{"compound": "Zr2CO", "space_group": "R-3m", "system": "-1% uniaxial strain along [0001]", "method": "DFT (LDA)", "electronic DOS in a window of about ±0.2 eV centered on the Fermi energy [states/eV per atom]": 0.296, "⟨vF⟩ [10⁵ m/s]": 6.764}
{"compound": "SrLiP", "space_group": "P-6m2", "system": "-2.4% biaxial strain in the (11-20) plane", "method": "SG4", "remark": "without LO-TO splitting", "top zone-centre optical mode [cm⁻¹]": 466}
{"compound": "RbIrS2", "space_group": "R-3m", "method": "DFT-PBEsol", "V/N [Å³/atom]": 20.4}
{"compound": "Cs2SeF2BrCl3", "space_group": "Fmm2", "method": "DFT-PBEsol", "conduction-band effective mass [m_e]": 0.77}
{"compound": "Ca4RbKCs2Sb4", "space_group": "I4mm", "system": "-0.5% uniaxial strain along [100]", "method": "r²SCANh", "calculated Eg^dir [eV]": 2.429}
{"compound": "MgCN2", "space_group": "R-3m", "system": "+2.25% shear strain between [11-20] and [1-100]", "method": "PBE0", "calculated electronic band gap [eV]": 5.89}
{"compound": "Al3ZnZr2", "space_group": "R-3m", "method": "DFT-r2SCAN", "V/N [Å³/atom]": 17.3}
{"compound": "InAg5Ge", "space_group": "P4/mmm", "method": "DFT-r2SCAN", "ρ [g/cm^3]": 9.148, "average nearest-neighbor distance ⟨dNN⟩ [angstrom]": 2.732, "a-axis lattice constant [angstrom]": 4.344, "c-axis lattice parameter [angstrom]": 6.990, "first-shell ⟨d⟩ at the Ag site [angstrom]": 2.970}
{"compound": "NbSi2C3", "space_group": "P3m1", "method": "DFT-PBEsol", "formation energy [eV/atom]": 0.03}
{"compound": "β-AgMgSb", "system": "+2.25% biaxial strain in the (100) plane", "method": "DFT-PBEsol", "calculated electronic band gap [eV]": 0.00, "measured": "unstrained AgMgSb (I-4c2): band gap 0.16 eV (estimate from experiment)"}
{"compound": "Al4AsSb3", "space_group": "P-4m2", "system": "+2% uniaxial strain along [100]", "method": "PET-MAD-S 1.6 (machine-learned potential)", "V/N [Å³/atom]": 28.1}
{"compound": "RbPS2", "space_group": "Cc", "method": "DFT-r2SCAN", "remark": "doubtful", "conduction-band effective mass [m_e]": 1.68}